DFT-r2SCAN run on V5Mo4Mn (P4/mmm) finished: CIELAB lightness L* = 81, a* (CIELAB colour) = -1, CIELAB b* = 3, C* (CIELAB color) = 3
r²SCAN+rVV10 run on C6H10N8O12Sr (C2/c) finished: first-neighbor distance r(O–H) = 0.97 Å, first-neighbor distance r(C–H) = 1.08 Å, first-neighbor distance r(O–N) = 1.22 Å, first-neighbor distance r(C–N) = 1.33 Å, first-neighbor distance r(Sr–O) = 2.63 Å
r²SCAN+rVV10 run on Ba₂UNpS₆ (P2₁/c) finished: effective DOS Nv (T = 300 K) = 7.7e+19 per cm³, valence-band separation Ev1 − Ev2 within the VBM spin channel = 0.00 eV, energy distance to the opposite-spin VBM = 1.51 eV
r²SCAN+rVV10 run on Fr₃TlO₂ (P2₁/m) finished: average volume per atom = 33 A^3/atom
DFT-r2SCAN run on LaTaCo (P4/nmm) finished: Bader volume averaged over La sites = 24.4 Å^3, Bader volume averaged over Ta sites = 17.6 Å^3, Bader volume averaged over Co sites = 20.7 Å^3
DFT-r2SCAN run on Y₄MgGa₁₂ (Im3̄m) finished: average Bader charge of Y = 1.58 e, average Bader charge of Mg = 1.54 e, average Bader charge of Ga = -0.66 e
r²SCAN+rVV10 shifted to the HSE06 gap run on C₁₆H₈F₆O₆S₂ (P1̄) finished: calculated blueshift of the absorption onset from the bandgap = 0.01 eV, photon energy hν at the 10 per micron onset of direct absorption = 2.55 eV, coefficient of direct absorption for 589 nm light = 0.00 per μm, theoretical maximum power conversion efficiency of a 0.5 μm thick solar cell from direct absorption = 10.9 %
DFT-r2SCAN run on Fe₂RuGe (Pmmm) finished: average interband ε₂ between 800 and 2500 nm = 36
r²SCAN+rVV10 run on Ga₃Cl₇ (Pna2₁) finished: m*_DOS (electrons) = 3.7 m0, conduction band effective density of states Nc at 300 K = 1.8e+20 per cm³, energy difference between the first and second conduction bands = 0.00 eV, effective mass (holes) = 3.1 m0, hole density-of-states effective mass = 2.5 m0, effective DOS Nv (T = 300 K) = 1e+20 per cm³
DFT-r2SCAN run on CuAu₅Al (Cmcm) finished: Im ε_inter at ħω = 3 eV = 9.2, Im ε_inter at ħω = 5 eV = 4.8
DFT-r2SCAN run on RbKC₂ (Pnma) finished: Bader volume averaged over Rb sites = 30.7 Å^3, Bader volume averaged over K sites = 22.1 Å^3, Bader volume averaged over C sites = 24.2 Å^3
DFT-r2SCAN run on Pd₂RhSb (F4̄3m) finished: Im ε_inter at ħω = 3 eV = 9.3, Im ε_inter at ħω = 5 eV = 6.4
DFT-r2SCAN run on Zr₂NbIr₉ (P4/mmm) finished: principal component of the electric field gradient at the zirconium site = 0.40 ×10²¹ V/m², asymmetry parameter of the electric field gradient at Zr = 0.00, abs(CQ) for Zr = 1.71 MHz, highest Zr NQR frequency = 0.513 MHz, principal component of the electric field gradient at the niobium site = -0.77 ×10²¹ V/m², asymmetry parameter of the electric field gradient at Nb = 0.00
DFT-r2SCAN run on Ca₂AgGe₂ (C2/m) finished: density of electronic states at εF = 0.32 per eV per atom
DFT-r2SCAN run on MnPt₂Au (I4/mmm) finished: reflectivity at 450 nm = 66 %, reflectivity at 550 nm = 65 %, reflectivity at 633 nm = 59 %, reflectivity at 650 nm = 59 %
DFT-r2SCAN run on Ba₅Ru₂O₉Cl₂ (P6₃/mmc) finished: average volume per atom = 21 A^3/atom [experiment: volume = 20.60 Å³/atom (diffraction)]
r²SCAN+rVV10 run on Y6PtAs2Te3 (C2/m) finished: plasma energy = 2.41 eV, rms electron group velocity at EF = 3.72 ×10⁵ m/s, ρλ = 33.8 ×10⁻¹⁶ Ω m², lowest free-carrier plasma energy = 1.87 eV, ωp,max = 2.65 eV, resistivity scaling figure of merit ρλ for the best axis = 29.3 ×10⁻¹⁶ Ω m²
DFT-r2SCAN run on Li2ThS3 (C2/m) finished: effective mass of electrons = 0.80 m0
DFT-r2SCAN run on HfZr₅In₃ (P6₃/mcm) finished: shear modulus = 51.5 GPa, Young's modulus = 133 GPa, Poisson's ratio ν = 0.29, calculated density = 8.12 g/cm3, B = 106 GPa, universal anisotropy index A^U = 0.37
DFT-r2SCAN run on Ta₂CrCo₃ (R3̄m) finished: normalized volume derivative of the magnetic moment, (V/M)(dM/dV) = 1.85, B = 219 GPa
DFT-r2SCAN run on Rb2K5Au3O2 (I4/mmm) finished: principal component of the electric field gradient at the rubidium site = -8.25 ×10²¹ V/m², asymmetry parameter of the electric field gradient at Rb = 0.00, abs(CQ) for Rb = 26.6 MHz, highest Rb NQR frequency = 13.3 MHz, principal component of the electric field gradient at the oxygen site = 0.39 ×10²¹ V/m², asymmetry parameter of the electric field gradient at O = 0.00
r²SCAN+rVV10 run on C14H13BrF4N2O (P-1) finished: average volume per atom = 10 A^3/atom
r²SCAN+U+rVV10 run on Cs3MoBr7 (Cm) finished: effective mass of electrons along the crystallographic b axis = 2.0 m0, conduction-band effective mass 3° off the bc-plane normal = 3.5 m0, electron effective mass at 3° from the c axis = 16 m0
r²SCAN+rVV10 run on Ca3BiP (Pnma) finished: average Bader charge of Ca = 1.41 e, average Bader charge of Bi = -2.07 e, average Bader charge of P = -2.16 e